Computed values

With GFN1-xTB (tight binding), we obtain for Ga5AlP3As3 [Pm] (+3.6% biaxial strain in the (010) plane) an atomic volume of 24 Å³/atom.

With PET-OMat-S (machine-learned potential), we obtain for InN an atomic volume of 16 Å³/atom. When it is measured, the volume is 15.39 Å³/atom (diffraction).

With MACE-MPA-0 (machine-learned potential), we obtain for Sn2CGe [R3m] (+1.5% biaxial strain in the (0001) plane) an atomic volume of 23 Å³/atom.

With r²SCAN, we obtain for Cd3SSeTe [P3m1] an atomic volume of 30 Å³/atom.

With SevenNet-l3i5 (machine-learned potential), we obtain for bcc Ag an atomic volume of 18 Å³/atom. As measured, Ag (Fm-3m) has a volume of 16.87 Å³/atom (diffraction).

Calculations on MnRuCo2Pt2Ni2 [P4/mmm] (-1.2% biaxial strain in the (001) plane) with PBE yield an atomic volume of 13 Å³/atom.

With PBE+D3(BJ), we obtain for TaO2 [P6_3/mmc] an atomic volume of 12 Å³/atom. Experiment gives TaO2 (I41/a) a volume of 11.31 Å³/atom (diffraction).

Calculations on Mg2Sn3O5 [R3m] with SevenNet-0+D3(BJ) (machine-learned potential) yield an atomic volume of 15 Å³/atom.